Calculated properties

compound	space group	case	theory	remark	result	experiment
Pt4S3Se2Te3	P3m1	-	SCAN+rVV10	-	ΔEf -0.04 eV atom⁻¹	-
Ti2InS	R3m	-	r2SCAN+SOC	-	ΔEf -0.90 eV atom⁻¹	-
MgPbS3Se3Sn4	P2/m	-	GGA-PBEsol	-	mean interatomic distance between selenium and its 6 nearest neighbouring atoms 2.910 angstrom; mean interatomic distance between sulfur and its 6 nearest neighbouring atoms 2.911 angstrom	-
trirutile magnesium tantalate	-	+0.8% strain applied along the [110] axis	rMS-RPBEl	-	mean atomic volume 11.8 Å3/atom	unstrained MgTa2O6 (P42/mnm): volume = 11.38 Å³/atom (diffraction)
AgSTl	Pnma	-	GGA-PBEsol	-	frequency of the lowest Γ-point optical mode (negative values denote imaginary frequencies) 25.29 cm^-1	-
AgCu2Zn	Pm	-	PET-OMAD-S (machine-learned potential)	without LO-TO splitting	ω_max(Γ) 225 cm^-1	-
Ag2CdSSnTe3	Cm	-2% strain applied along the [010] axis	PET-OMat-S (machine-learned potential)	-	frequency of the lowest Γ-point optical mode (negative values denote imaginary frequencies) 28.26 cm^-1	-
AlInP2	P-4m2	biaxial ε∥ = -1.5%, (100) plane	GW (G₀W₀@HSE06)	-	calculated band gap 2.23 eV	Al0.5In0.5P (alloy, F-43m): smallest direct gap = 2.69 eV (film, 5 K)